First-principles data

1. kotoite-type Ni3(BO3)2: a test of r2SCAN's magnetic order (no splitting calculated) average altermagnetic spin splitting (HSE06) 0.000 eV
2. RbBaCuC4 in I4mm: r²SCAN net magnetization 0.0 μ_B/atom
3. HfRhGe in P-62m: PET-MAD, harmonic (on a structure that the potential relaxed and DFT didn't) frequency of the softest zone-centre optic mode with a machine-learning interatomic potential (negative when imaginary) -18 1/cm, ML-potential frequency of the top Gamma-point phonon excluding the LO shift 249 1/cm, lowest vibrational wavenumber among modes that double the unit cell (machine-learned force field, negative when imaginary) 22 1/cm, largest imaginary phonon frequency from a machine-learning potential (given as negative, 0 if none) -18 1/cm, MLIP maximum phonon frequency 254 1/cm
4. U2Re2Os in R-3m: r²SCAN average volume per atom 18 Å³/atom
5. CuTcF6 in P-1: r²SCAN net magnetization 0.0 μ_B/atom
6. Li3Mn2GeP in P4mm: GGA-PBE max. atomic moment 3.18 μB, magnetisation μ_0M 0.00 T, modulus of the electron spin polarization P(E_F) 0.0 %, lowest energy among non-FM spin configurations, referenced to FM -192 meV per magnetic atom
7. SrPtSi in P63/mmc: r²SCAN ΔH_f -1.0 eV atom⁻¹
8. SrAu2F8 in I422: r²SCAN bulk modulus B_0 32 GPa
9. NaF2 in P21/m: r2SCAN+rVV10 average volume per atom 13 Å³/atom
10. Tl2NiF4 in I4/mmm: r2SCAN+U ΔH_f -2.1 eV atom⁻¹
11. ordered CoGe0.5Si0.5S3 in P42cm: r²SCAN average volume per atom 21 Å³/atom
12. CaGa2Se4 in Cccm: r2SCAN+rVV10 net magnetization 0.0 μ_B/atom
13. La2CoTcO6 in P21/c: r2SCAN+U computed VBM–CBM gap 1.8 eV
14. Ba4NI2Cl3 in C2: r2SCAN+rVV10 ρ_calc 4.18 g cm⁻³, atomization energy per atom 4.23 eV atom⁻¹
15. 3R-ZrCl2: r2SCAN+rVV10 average volume per atom 21 Å³/atom [measured: volume 21.33 Å³/atom (diffraction)]
16. weissbergite (TlSbS2): GGA-PBE average volume per atom 29 Å³/atom [measured: volume 26.66 Å³/atom (diffraction)]